Computed values

RPBE gives bcc wolfram an elastic constant C44 of 142.4 GPa, a Poisson's ratio (Hill average) of 0.288, a longitudinal speed of sound in a polycrystal of 5.114 km/s, a transverse speed of sound in a polycrystal of 2.793 km/s and an elastic Debye temperature of 365.6 K. Experimentally, it has a C44 of 161 GPa (single crystal, 293 K), a Poisson's ratio of 0.29 (bcc), a longitudinal speed of sound of 5.41 km/s (bulk (plate) velocity, drawn), a transverse speed of sound of 2.89 km/s (polycrystal, 295 K) and a Debye temperature of 315 K (bcc, calorimetric).

rSCAN gives zinc-blende gallium monophosphide a volume of 20.5 Å³ per atom. In experiments on GaP (F-43m), the volume is 20.24 Å³/atom (diffraction).

AM05 gives rhombohedral ordered HgS₀.₅Te₀.₅ in R3m, no. 160 a density of states within about 0.2 eV of the Fermi level of 0.081 states/eV per atom.

HSE06 hybrid DFT gives zinc-blende TiC in F-43m a computed band gap of 1.10 eV.

MACE-MPA-0 (machine-learned potential) gives hexagonal cadmium(II) telluride (CdTe) in P6₃mc, no. 186 a volume of 36.8 Å³ per atom. Measurements on CdTe (F-43m) find a volume of 34.01 Å³/atom (diffraction).

r2SCAN meta-GGA gives orthorhombic ZrTiN (zirconium titanium nitride) in Cmmm, no. 65 (uniaxial [010] strain of +2%) a density of states within about 0.2 eV of the Fermi level of 0.523 states/eV per atom.

DFT (PBE) predicts that D022 TiAl3 in I4/mmm (remark: doubtful: it includes the strain energy of another functional's geometry) has an energy relative to the C2/m structure of -243.5 meV/atom.

DFT-LDA predicts that orthorhombic ordered FeSe₀.₅S₀.₅ in Pmc2₁, no. 26 has a volume of 12.5 Å³ per atom.

HSEsol predicts that a sheet of MoW3S8 has an ionization energy of 6.18 eV.

WC predicts that orthorhombic Ag₅CuSn₂ intermetallic in Pmm2, no. 25 (ε_biax = +3% in the (001) plane) has a density of states within about 0.2 eV of the Fermi level of 0.256 states/eV per atom.

GFN1-xTB (tight binding) predicts that body-centered cubic columbium has a longitudinal speed of sound in a polycrystal of 4.270 km/s, a transverse speed of sound in a polycrystal of 2.090 km/s and an elastic Debye temperature of 261.5 K. Experimentally, it has a longitudinal speed of sound of 4.92 km/s (polycrystal, 293 K), a transverse speed of sound of 2100 m/s, or 2.1 km/s (bcc) and a Debye temperature of 276 K (bcc).

PW91 gives InAlN2 in P3m1 a volume of 13.4 Å³ per atom.

rev-vdW-DF2 gives trigonal Se1 Te3 V1 W1 in P3m1, no. 156 (keeping the WMoSeTe₃ lattice) a magnetic moment of 0.13 μB per atom.

SevenNet-0 (machine-learned potential) gives orthorhombic As1 Ca2 Cd2 I2 Sb1 in Fmm2, no. 42 a volume of 41.2 Å³ per atom.

DFT (PBEsol) gives B2 YZn in Pm-3m a volume of 21.8 Å³ per atom. Experimentally, YZn (Pm-3m) has a volume of 22.90 Å³/atom (diffraction).

rigid-ion Morse (force field) gives rutile germanium(IV) oxide (uniaxial [100] strain of -1.6%) (remark: without LO-TO splitting) a highest zone-center phonon of 986 cm⁻¹. Measurements on unstrained GeO2 (rutile-type, P42/mnm) find a highest zone-centre phonon of 873 cm⁻¹ (300 K, micro-Raman spectroscopy).

PBE+D3(BJ) predicts that trigonal ordered GaTe₀.₂₅Se₀.₅S₀.₂₅ in P3m1, no. 156 (uniaxial [112̄0] strain of -1%) has a volume of 25.1 Å³ per atom.

DFT (PBE) predicts that rhombohedral ordered MgSe₀.₄Te₀.₆ in R3m, no. 160 has a hole mass (harmonic mean over directions) of 0.505 m_e.

HSE06@PBE gives tetragonal hafnium(IV) silicate (HfSiO₄) in I4̄m2, no. 119 (ε_biax = +0.75% in the (001) plane) a computed band gap of 5.91 eV. When unstrained HfSiO4 (amorphous) is measured, the band gap is 6.0 eV.

DFT (PBEsol) gives layered LiTiO₂ (uniaxial [11̄00] strain of -1.6%) a mean transverse strain of 0.353 %.

PBE+D3(BJ) gives BiF5 in I4/m a computed band gap of 1.92 eV.

SevenNet-0 (machine-learned potential) predicts that cubic LaYTi₂S₆ (lanthanum yttrium titanium sulfide) in Fm3̄m, no. 225 (remark: without LO-TO splitting) has a highest zone-center phonon of 522 cm⁻¹.

DFT (PBE) predicts that orthorhombic S1 Se2 Zn3 in Cmc2₁, no. 36 (ε_biax = -3% in the (100) plane) has a hole mass (harmonic mean over directions) of 0.360 m_e.

r2SCAN meta-GGA predicts that monoclinic lanthanum lutetium oxide (LaLuO₃) in C2/m, no. 12 (uniaxial [100] strain of +2%) has a longest distance from La to its first shell of neighbours of 2.617 Å and a mean transverse strain of -0.665 %.

DFT (PBEsol) gives orthorhombic ordered Hf₀.₅Zr₀.₂₅Ti₀.₂₅O₂ in Pmm2, no. 25 a formation energy of -3.35 eV per atom.

DFT (PBE) predicts that orthorhombic V₂Mn₃Ga₆ intermetallic in Pmmn, no. 59 has a formation energy of -0.08 eV per atom.

DFT (PBE) gives trigonal Br2 Cl1 Cu1 Li2 in P3m1, no. 156 a volume of 20.0 Å³ per atom.

DFT-LDA gives orthorhombic ordered W₀.₅Mo₀.₅O₃ in Amm2, no. 38 (uniaxial [010] strain of +1.5%) a volume of 13.7 Å³ per atom.

r2SCAN meta-GGA predicts that tetragonal calcium iridate (CaIrO₃) in I4/mcm, no. 140 has a density of states within about 0.2 eV of the Fermi level of 0.496 states/eV per atom.

DFT (PBEsol) gives tetragonal Ag1 H1 Se1 Sr1 in P4/nmm, no. 129 a volume of 19.1 Å³ per atom.

DFT (PBEsol) predicts that SiSn in Imm2 (+2.4% biaxial strain in the (001) plane) has a volume of 27.4 Å³ per atom.

r2SCAN meta-GGA predicts that LaScHf2O7 in C2/c (C2 order with 33% unlike pairs) (remark: doubtful: it includes the strain energy of another functional's geometry) has an energy relative to the C2 order with 100% unlike pairs of 41.13 meV/atom.